First-principles data

With DFT-r2SCAN, we obtain for a Ti8Ir2Ga(1 1 0) slab (C2/m) (4.1 Å thick film) a theoretical band-gap energy of 0.00 eV.
With DFT-PBEsol, we obtain for a Rh6CoPt2(1 0 0) slab (C2/m) (21.6 Å thick film) a theoretical band-gap energy of 0.00 eV.
With DFT-HSE06, we obtain for Cs2Na2MgCd3Sb4 (Cm) (remark: doubtful: the cells may differ in a second way, such as a distortion that only some of them made, so their differences needn't come from the stated change) a theoretical band-gap energy of 0.79 eV.
Calculations on a Ba2SrS3(1 0 0) slab (Immm) (11.0 Å thick film) with DFT-HSE06 yield a theoretical band-gap energy of 2.70 eV.
With DFT-r2SCAN, we obtain for a TiPt3(1 0 0) slab (I4/mmm) (7.8 Å thick film) a theoretical band-gap energy of 0.00 eV.
Calculations on the (11-20) surface of MgY2GeO6 (R-3) (5.4 Å film) with HISS yield a theoretical band-gap energy of 5.63 eV.
With GW (G₀W₀@r2SCAN), we obtain for CsKNa2Mg4Bi4 (I4mm) a theoretical band-gap energy of 0.94 eV.
Calculations on Hg5Se2Te3 (Imm2) with optB88-vdW yield a theoretical band-gap energy of 0.00 eV.
With PBEsol+DMFT, we obtain for a MnFeAl4(1 0 1) slab (P4/mmm) (8.5 Å thick film) a theoretical band-gap energy of 0.00 eV.
Calculations on strontium yttrium oxide (Fd-3m) with OFR2 yield a theoretical band-gap energy of 3.88 eV. Experiment gives SrY2O4 (Pnma) a band gap of 6.1 eV (vacuum-ultraviolet reflectance).
Calculations on HfZrPt2GaBi (I-4) with DFT-HSE06 yield a theoretical band-gap energy of 1.21 eV.
Calculations on beta-tellurium trioxide with r2SCAN+D4 yield a theoretical band-gap energy of 2.03 eV. As measured, it has a band gap of 3.25 eV (VF3-type rhombohedral (phase I, beta-TeO3), powder).
Calculations on FrNaS (Cmcm) with TASK yield a theoretical band-gap energy of 3.72 eV.
Calculations on Zr2NbCN2 (I4/mmm) with DFT-HSE06 yield a theoretical band-gap energy of 0.00 eV.
With HSEsol, we obtain for RbZnI3 (C2/m) a theoretical band-gap energy of 4.09 eV.
With DFT-PBEsol, we obtain for CoPdZrSi2 (F222) a theoretical band-gap energy of 0.00 eV.
Calculations on Mo2AsS2 (P21/m) with DFT-HSE06 yield a theoretical band-gap energy of 0.00 eV.
With HSEsol, we obtain for SrCuNiP2 (I-4m2) a theoretical band-gap energy of 0.00 eV.
Calculations on a RbKN4(0 1 0) slab (C2/m) (4.4 Å thick film) with r2SCAN+SOC yield a theoretical band-gap energy of 0.00 eV.
Calculations on MgCd2HgSe4 (I-42m) with DFT-PBEsol yield a theoretical band-gap energy of 0.63 eV.
With DFT-HSE06, we obtain for the (110) surface of TiNb2Cu (P4mm) (9.2 Å film) a theoretical band-gap energy of 0.00 eV.
With LAK, we obtain for SrCaAg6 (Pmm2) a theoretical band-gap energy of 0.00 eV.
With DFT (LDA), we obtain for Hf3VTe8 (R-3m) a theoretical band-gap energy of 0.00 eV.
With DFT-HSE06, we obtain for a (100) film of TaSiP (about 8 Å thick (on the ordered crystal's own axes)) a theoretical band-gap energy of 0.00 eV.